First-principles data

| compound | space group | case | method | remark | result | lab value |
|---|---|---|---|---|---|---|
| InGa4Sb5 | I-4m2 | - | PBEsol | - | formation energy from the elements -0.10 eV per atom | - |
| HfN2Zr | P-6m2 | P-6m2-ordered, unlike-pair fraction 25% | PET-OMAD-S (machine-learned potential) | - | cell volume per atom 11.5 Å³/atom | - |
| GaMoTa2 | Fm-3m | - | PBEsol | - | formation energy from the elements 0.00 eV per atom | - |
| MnBi | P63/mmc | - | revTPSS | - | electronic DOS in a window of about ±0.2 eV centered on the Fermi energy 0.439 states/eV per atom; electron spin polarization in an energy window around E_F 4.43 %; maximum spin magnetic moment on a single atom 3.537 Bohr magnetons | ordered moment 4 μB (low-temperature phase, NiAs type, for Mn, 10 K, neutron diffraction) |
| Br3Cl3Cs3KRb2 | Cmm2 | ε_biax = +1.2% in the (010) plane | PBE | - | electron effective mass 0.35 m_e | - |
| AsSbSiZn | R3m | ε_biax = +1% in the (0001) plane | PBE | - | electronic DOS in a window of about ±0.2 eV centered on the Fermi energy 0.328 states/eV per atom; average v_F 4.250 10⁵ m/s; strain energy E_s 1.486 meV atom⁻¹; direction-averaged in-plane stress σ_ip (positive for tension) 1.049 GPa | - |
| coesite (O2Si) | C2/c | - | MACE-MPA-0+D3(BJ) (machine-learned potential) | - | formation energy from the elements -2.99 eV per atom | formation enthalpy -906 kJ/mol, or -3.13 eV/atom (coesite) |
| FeLaO3 | Pm-3m | - | r²SCAN | - | total magnetic moment per atom 0.81 μB per atom | FeLaO3 (orthorhombic perovskite, Pnma): saturation moment per atom 0.0088 μB (single crystal, in a saturating field, weak ferromagnetic moment of canted antiferromagnet) |
| Pb3ZrTi2O9 | Pm | +3% biaxial strain in the (010) plane | PBE | - | calculated band gap 2.09 eV | - |
| C2SiZr | P63mc | - | LDA | doubtful | relative permittivity ε_r (electronic contribution, averaged over directions) 14.61; directionally averaged long-wavelength refractive index 3.823 | - |
| Co2NiSi6 | I4/mmm | +1.6% biaxial strain in the (110) plane | PBE | - | electronic DOS in a window of about ±0.2 eV centered on the Fermi energy 0.263 states/eV per atom; strain energy E_s 4.192 meV atom⁻¹; direction-averaged in-plane stress σ_ip (positive for tension) 3.254 GPa | - |
| PbZn4Se5 | I4/mmm | at 3 GPa | PBE | - | cell volume per atom 20.8 Å³/atom | - |
| rock-salt SnSe | Fm-3m | - | PET-OMAD-S (machine-learned potential) | - | cell volume per atom 26.3 Å³/atom | volume 27.27 Å³/atom (diffraction) |
| AlCoCu | I4mm | - | LDA | doubtful | electronic DOS in a window of about ±0.2 eV centered on the Fermi energy 0.462 states/eV per atom | - |
| GeSc3Sn | Pm-3m | - | PET-OMat-S (machine-learned potential) | - | cell volume per atom 25.3 Å³/atom | - |
| BaO6SrTi2 | Amm2 | ε_biax = +3% in the (001) plane | PET-OMAD-S+D3(BJ) (machine-learned potential) | - | cell volume per atom 12.5 Å³/atom | - |